## Ni6In2Sn4BiSb (P1)
PET-OMat-S (machine-learned potential) results
min. optical phonon freq. at Γ (imag. as negative): 64.05 1/cm

## CdP2 (Pna21), +1% biaxial strain in the (100) plane
r2SCAN results
V/N: 24 Å³/atom
measured: unstrained CdP2 (Pna21): volume = 23.07 Å³/atom (diffraction)

## NiZnAs (Pmn2₁)
PET-OMat-S (machine-learned potential) results
V/N: 15 Å³/atom

## Zr6FeBi2 (P-62m)
PBEsol+DMFT results
largest paramagnetic-state d-shell local moment at long times: 0.417 μB
max. d-shell μ_inst: 1.831 μB
quasiparticle mass enhancement factor m*/m_b: 1.124

## USbTe (P4/nmm)
LDA results
magnetic moment per atom: 0.8 μB/atom
measured: saturation moment per atom = 0.6433 μB (2 K, vibrating-sample magnetometry)

## ordered MoVS₀.₅Te₃.₅ (P3m1)
rev-vdW-DF2 results
electronic density of states near the Fermi level (within about 0.4 eV): 0.477 states/eV per atom
spin polarisation in the vicinity of the Fermi level: -10.67 %
largest local spin magnetic moment μ_spin: 0.810 μB

## Pd₈Te (I4/mmm), +1.5% uniaxial strain along [110]
PBEsol results
electronic density of states near the Fermi level (within about 0.2 eV): 1.038 states/eV per atom
energy difference ΔE with respect to the unstrained lattice: 0.433 meV/atom
longitudinal stress in uniaxial tension (+) or compression (−): 0.744 GPa

## ordered ZnS₀.₅Te₀.₅ (I4̄2d)
PET-MAD-S 1.6+D3(BJ) (machine-learned potential) results
bulk elastic modulus: 61 GPa

## CoTeBr (P21/m), on the lattice of CoTeI
rev-vdW-DF2 results
bulk elastic modulus: 16 GPa

## CsCl-type CoSi (Pm3̄m), -3% biaxial strain in the (001) plane
r2SCAN-L results
calculated band gap: 0.0 eV

## NbPt₃S₄Se₄ (P6̄m2)
r2SCAN+D3(BJ) results
crystallographic density D_x: 7.751 g cm⁻³
average nearest-neighbor distance: 2.487 Å
length of lattice vector a: 3.470 Å
cell length c: 23.06 Å
⟨d⟩ from the Pt site to its 6 NNs: 2.469 Å

## Y2Rh6Al3B (P-6m2)
optB88-vdW results
electronic density of states near the Fermi level (within about 0.4 eV): 0.427 states/eV per atom

## C₁₆H₂₄Cl₂N₂O₄ (P1̄), -2% biaxial strain in the (001) plane
rVV10 results
energy difference ΔE with respect to the unstrained lattice: 0.669 meV/atom
mean in-plane normal stress in the tension-positive convention: -0.673 GPa

## CrPt2Cd (P4/mmm)
PBEsol results
enthalpy of formation: -0.3 eV per atom

## Pd₃Pt₂Ni₃ (R3m), at 16 GPa
MACE-MPA-0 (machine-learned potential) results
V/N: 13 Å³/atom

## TiNbSnS₆ (P3̄1c), on the lattice of HfNbSnS6
LDA results
remark: doubtful: the average over energy may be far from the value at the Fermi level itself, and can even change the other way
electronic density of states near the Fermi level (within about 0.4 eV): 0.282 states/eV per atom

## FrKNaBi (P3̄m1)
PBEsol results
min. optical phonon freq. at Γ (imag. as negative): 25.97 1/cm

## Cd₃Mg₃S₂Se₄ (P3m1), -2% uniaxial strain along [11-20]
CAM-B3LYP results
calculated lowest direct band-gap energy E_dir: 4.808 eV

## MgZrNi₂Sb₂ (R3m)
r2SCAN results
remark: doubtful: the gap is so narrow that the bands may be crossed or inverted
calculated lowest direct band-gap energy E_dir: 0.921 eV

## Sr₂Pt₃CdSb₄ (P4̄m2)
r2SCAN+SOC results
V/N: 24 Å³/atom

## ordered InP₀.₃₇₅Sb₀.₆₂₅ (Cm), Cm order with 29% unlike pairs
MS-B86bl results
remark: doubtful: it includes the strain energy of another functional's geometry
enthalpy of formation: -0.1 eV per atom

## SO₂ (Ima2)
PBEsol results
V/N: 22 Å³/atom
measured: SO2 (Aea2): volume = 18.45 Å³/atom (143 K, diffraction)

## beta-V₂O₅ (P2₁/m), -1% biaxial strain in the (001) plane
vdW-DF-C09 results
remark: doubtful
electron effective mass m*: 0.96 m_0

## TiTe3 (P4/mmm), +2% biaxial strain in the (110) plane
r2SCAN results
V/N: 30 Å³/atom